Simulation summary

crystal & space group & case & experiment & functional & calculated energy band gap [eV] \\
\hline
PdPtTe2 & P-3m1 & - & - & HSE03 & 0.0 \\
Mo2Se3Te & P-3m1 & - & Mo2Se3Te (alloy, P63/mmc): optical gap = 1.42 eV (1 layer, photoluminescence peak) & HSE06@PBE & 0.7 \\
ZnCd2Te3 & I-4m2 & -3% (001) biaxial strain, out-of-plane dimension fixed & - & DFT-PBE & 0.9 \\
AlGa3O6 & Cm & - & Al0.5Ga1.5O3 (alloy, monoclinic beta, C2/m): band gap = 5.15 eV (film, XPS energy loss onset) & HSE06@PBE & 4.5 \\